Computed values

RbBe2F5 (space group C2), sheared by +1.5% between the [010] and [100] axes / r²SCAN (remark: without LO-TO splitting) / highest Γ-point phonon frequency: 970 cm^-1
GaAl2PAs2 (space group P3m1), at 4 GPa / r²SCAN (remark: without LO-TO splitting) / highest Γ-point phonon frequency: 452 cm^-1
CdAs2 (space group I4_122) / PBEsol (remark: without LO-TO splitting) / highest Γ-point phonon frequency: 252 cm^-1
Hf2MoCu (space group Fm-3m) / r²SCAN (remark: without LO-TO splitting) / highest Γ-point phonon frequency: 186 cm^-1
La2Pt2Mg (space group Immm) / r²SCAN (remark: without LO-TO splitting) / highest Γ-point phonon frequency: 259 cm^-1
In3AlAs2Sb2 (space group Pmm2) / PET-OMat-S+D3(BJ) (machine-learned potential) (remark: without LO-TO splitting) / highest Γ-point phonon frequency: 321 cm^-1
Ta2Li (space group P2_1/m), pressure: 15 GPa / r²SCAN (remark: without LO-TO splitting) / highest Γ-point phonon frequency: 521 cm^-1
AgHS (space group Aem2), under biaxial strain of -0.75% in the (100) plane / rVV10 (remark: without LO-TO splitting) / highest Γ-point phonon frequency: 2392 cm^-1
Sr2TeBr2 (space group R-3m), +1.5% [0001] uniaxial strain / rVV10 (remark: without LO-TO splitting) / highest Γ-point phonon frequency: 157 cm^-1
K3PS3 (space group R3m) / PBEsol (remark: without LO-TO splitting) / highest Γ-point phonon frequency: 443 cm^-1
VRuPtPd (space group Pmmm), cell parameters taken from TaRuPtPd / HSE06 (remark: without LO-TO splitting) / highest Γ-point phonon frequency: 204 cm^-1
LaTi2Ni (space group P4/mmm) / r²SCAN (remark: without LO-TO splitting) / highest Γ-point phonon frequency: 232 cm^-1
half-Heusler ZrNiGe (space group F-43m), under biaxial strain of +1.5% in the (001) plane / SG4 (remark: without LO-TO splitting) / highest Γ-point phonon frequency: 249 cm^-1
WSnO4 (space group Pnna), +1.5% biaxial strain in the (100) plane / PBEsol (remark: without LO-TO splitting) / highest Γ-point phonon frequency: 950 cm^-1; vs experimental value: unstrained WSnO4 (Pnna): highest zone-centre phonon 778 cm⁻¹ (powder, micro-Raman spectroscopy)
HfPtS4 (space group P-3m1), +1% biaxial strain in the (0001) plane / LDA (remark: without LO-TO splitting) / highest Γ-point phonon frequency: 336 cm^-1
Ga7NP6 (space group I-4m2) / r²SCAN (remark: without LO-TO splitting) / highest Γ-point phonon frequency: 470 cm^-1
rock-salt CdS (space group Fm-3m), -0.5% biaxial strain in the (110) plane / MACE-MPA-0 (machine-learned potential) (remark: without LO-TO splitting) / highest Γ-point phonon frequency: 134 cm^-1; vs experimental value: CdS (F-43m): highest zone-centre phonon 246 cm⁻¹ (film, 4.1 nm, 100 K, in situ resonant Raman)
MgGa2GeO6 (space group R3), cell parameters taken from MgGa2SnO6 / r²SCAN (remark: without LO-TO splitting) / highest Γ-point phonon frequency: 632 cm^-1
PbSc2GeO6 (space group R3), on the lattice of PbSc2SnO6 / PBEsol (remark: without LO-TO splitting) / highest Γ-point phonon frequency: 621 cm^-1
GaP (space group P4_2/mnm) / PET-OMAD-S (machine-learned potential) (remark: without LO-TO splitting) / highest Γ-point phonon frequency: 383 cm^-1; vs experimental value: GaP (zincblende, F-43m): highest zone-centre phonon 365 cm⁻¹ (quoted experimental phonon frequency)
Li2Mg2SbBi (space group P4mm) / PET-OMat-S (machine-learned potential) (remark: without LO-TO splitting) / highest Γ-point phonon frequency: 300 cm^-1
MgZn2In2Se6 (space group P1), under biaxial strain of -2% in the (100) plane / r²SCAN (remark: without LO-TO splitting) / highest Γ-point phonon frequency: 319 cm^-1
RbAgO2 (space group Pmmm), on the lattice of KAgO2 / SevenNet-l3i5+D3(BJ) (machine-learned potential) (remark: without LO-TO splitting) / highest Γ-point phonon frequency: 563 cm^-1
In2Ga3As2Sb3 (space group R3m) / GAM (remark: without LO-TO splitting) / highest Γ-point phonon frequency: 222 cm^-1